Computed values

Crystal	Space group	System	experimental value	Functional	Result
MoGeO4	Cmmm	-	-	DFT (LDA)	electronic DOS in a window of about ±0.4 eV centered on the Fermi energy 0.435 states/eV per atom; maximum spin magnetic moment on a single atom 0.372 Bohr magnetons
MoSi$_{8}$TaW$_{2}$	P2/m, no. 10	-	-	DFT-PBE	electronic DOS in a window of about ±0.4 eV centered on the Fermi energy 0.238 states/eV per atom
tetragonal BaCaSn2O6	P4/mmm	-	-	DFT-r2SCAN	V/N 13.5 Å³ per atom
CdHgTe$_{2}$	P3m1, no. 156	+1.2% uniaxial strain along [1-100]	-	PET-OMAD-S (machine-learned potential)	strain energy 0.515 meV per atom; uniaxial stress (+ tensile, − compressive) 0.407 GPa
Nd$_{2}$NiO$_{4}$	Fmmm, no. 69	-	Nd2NiO4 (Cmce): volume = 13.00 Å³/atom (diffraction)	rigid-ion Morse (force field)	V/N 13.5 Å³ per atom
beta-nickel monoaluminide	-	at 10 GPa	NiAl (B2 (CsCl type), Pm-3m) at ambient pressure: a = 2.887 Å (stoichiometric); NiAl (CsCl type (B2), Pm-3m) at ambient pressure: density = 5.91 g/cm³ (theoretical density)	DFT-r2SCAN	lattice parameter along the a axis 2.814 Å; mass per unit volume 6.387 g/cm³; ⟨d$_{NN}$⟩ 2.437 Å; shortest Ni–X distance (X in the first shell) 2.437 Å; longest Ni bond length in the first coordination shell 2.437 Å; volume change -4.948 %
Cd2SeSO8	Pm	+2% biaxial strain in the (001) plane	-	HSE06@PBE	calculated minimum direct band gap 4.160 eV
CsLaTi2S6	P-6m2	at 1.5 GPa	-	PW91	electronic DOS in a window of about ±0.2 eV centered on the Fermi energy 0.269 states/eV per atom